Calculations on ordered Zn$_{0.5}$Cd$_{0.5}$Te (R3m) (+2.25% equibiaxial strain in (0001)) with PBE yield a volume of 34 Å^3/atom.
With HSE06@PBE, we obtain for SrKCO$_{3}$F (P$\bar{6}$m2) a calculated E$_{g}$ (direct) of 5.953 eV. In the lab, it shows an optical gap of 6.36 eV (single crystal, UV transmission cut-off wavelength).
Calculations on Cu6CoO4 (P42/nmc) with PBE+U yield a ΔH$_{f}$ of -0.6 eV per atom.
With PBE, we obtain for the silver cerium arsenide Ag$_{2}$CeAs$_{2}$ (P$\bar{3}$m1) (-1.5% equibiaxial strain in (10$\bar{1}$0)) (remark: without LO-TO splitting) a highest optical phonon frequency at Γ of 173 cm-1.
With PBEsol, we obtain for MnCd$_{2}$SeTe$_{2}$ (Imm2) (-2% equibiaxial strain in (001)) a distance from Mn to its farthest first-shell neighbor of 2.689 Å and an ε$_{⊥}$ (normal to the (001) plane) of 2.951 %.
Calculations on NbW2Mo3S6Se6 (P-62m) (-1.5% uniaxial strain along [0001]) with rev-vdW-DF2 (remark: doubtful) yield a density of states within about 0.4 eV of the Fermi energy of 0.193 states/eV per atom.
Calculations on a sheet of platinum selenide PtSe$_{2}$ with PBEsol yield an electron affinity of 4.3 eV.
Calculations on the lithium nickel palladium arsenide Li$_{4}$NiPdAs$_{4}$ (C2/m) with LDA yield a calculated VBM–CBM gap of 0.0 eV.